First-principles data

At the PBEsol level, ZnAlAsS(11-20) surface in No. 160 (3.9 Å film) shows a theoretical E_g of 2.60 eV.

According to LDA, a (110)-cut slab of SnAu (about 15 Å thick, with Bi for the outermost Sn) has a theoretical E_g of 0.00 eV.

According to HSE06, CoIn2(101) surface in No. 140 (8.4 Å film) has a theoretical E_g of 0.00 eV.

At the HSE06 level, SrAl(10-10) surface in No. 194 (11.6 Å film) shows a theoretical E_g of 0.00 eV.

At the r²SCAN level, the (0001) surface of PtNi2Ge4 in R-3m (16.9 Å film) shows a theoretical E_g of 0.00 eV.

At the HSE06 level, TaCu5 in P4/mmm shows a theoretical E_g of 0.00 eV.

According to SOGGA, CoTi2Ge2(100) surface in No. 127 (6.1 Å film) has a theoretical E_g of 0.00 eV.

According to HSE06, Au2CuZrTe4 in No. 42 has a theoretical E_g of 0.00 eV.

At the HSE06 level, ScPt4Al3(11-20) surface in No. 166 (6.4 Å film) shows a theoretical E_g of 0.00 eV.

According to PBEsol, HfTi2Ga2(100) surface in No. 127 (14.4 Å film) has a theoretical E_g of 0.00 eV.

At the HSE12s level, Y2HfGa2(100) surface in No. 127 (18.2 Å film) shows a theoretical E_g of 0.00 eV.

According to PBEsol, MgScCu2 in No. 225 has a theoretical E_g of 0.00 eV.

At the r²SCAN level, MgCu5(10-10) surface in No. 155 (3.9 Å film) shows a theoretical E_g of 0.00 eV.

In the lab, CoCl2 (R-3m) shows an optical gap of 3.35 eV (single crystal, charge-transfer absorption edge). According to rev-vdW-DF2, CdCl2-type CoCl2 (remark: doubtful: the gap is so narrow that the bands may be crossed or inverted) has a theoretical E_g of 0.11 eV.

At the PBEsol+DMFT level, a (110)-cut slab of YMnAu4 (about 8 Å thick, with Ag for the outermost Au) shows a theoretical E_g of 0.00 eV.

At the HSE06 level, Ir3RhIn4(100) surface in No. 139 (4.6 Å film) shows a theoretical E_g of 0.00 eV.

According to HSE06, a (110)-cut slab of PdNi2Zn3 (about 8 Å thick, with Pt for the outermost Ni) has a theoretical E_g of 0.00 eV.

According to HLE17, Ba2CaS3 in No. 71 has a theoretical E_g of 3.14 eV.

At the r²SCAN+D3(BJ)-ATM level, AgBi3Te4 in No. 139 shows a theoretical E_g of 0.00 eV.

At the HISS level, the (110) surface of Mo3Cr4 in I4/mmm (6.3 Å film) shows a theoretical E_g of 0.00 eV.

According to SOGGA, FeCoNi4(110) surface in No. 25 (8.0 Å film) has a theoretical E_g of 0.00 eV.

According to HSE06, V5Ge(010) surface in No. 65 (6.1 Å film) has a theoretical E_g of 0.00 eV.

According to HISS, a (101)-cut slab of TaAu (about 12 Å thick ({111} on the underlying cubic axes), with V for the outermost Ta) has a theoretical E_g of 0.00 eV.

According to r²SCAN, Mn2Fe3Ni2(100) surface in No. 12 (14.8 Å film) (remark: not the ground state) has a theoretical E_g of 0.00 eV.